At the r2SCAN level, β-Cu2HgI4 [I-42m] (remark: without LO-TO splitting) shows a highest optical phonon frequency at Γ of 136 cm-1.

Experimentally, ZnSiAs2 (chalcopyrite, I-42d) at ambient pressure has a band gap of 1.7 eV (300 K, direct). According to vdW-DF-cx, chalcopyrite ZnSiAs2 [I-42d] (at 1.5 GPa) has a theoretical energy band gap of 1.13 eV.

According to HLE17, tetragonal BeNaAs [P4/nmm] has a hole effective mass mh* harmonically averaged over directions of 0.361 m0.

In experiments on AgAlO2 (P63/mmc), the volume is 11.09 Å³/atom (diffraction). At the r2SCAN level, 2H-silver aluminate shows an atomic volume of 11.0 Å³ per atom.

According to r2SCAN, orthorhombic Al2GaYN4 [Pmm2] (+1.2% uniaxial strain along [010]) has a total (electronic + ionic) dielectric constant of 10.6.

At the r2SCAN level, cubic Sr4Se3S [Pm-3m] shows an atomic volume of 30.1 Å³ per atom.

At the HSE06 level, monoclinic TiRb2F4Cl2 [C2/m] shows an atomic volume of 22.3 Å³ per atom.

Measurements on MnO (rock-salt, Fm-3m) find an ordered moment of 4.7 μB (for Mn). According to r2SCAN, zinc-blende manganese(II) oxide has a DOS within ~0.4 eV of EF of 0.110 states/eV per atom, a near-EF spin polarization of 99.78 %, a highest Γ-point phonon frequency of the simulation cell of 482.6 cm-1 and a highest spin magnetic moment among all atomic sites of 4.249 Bohr magnetons.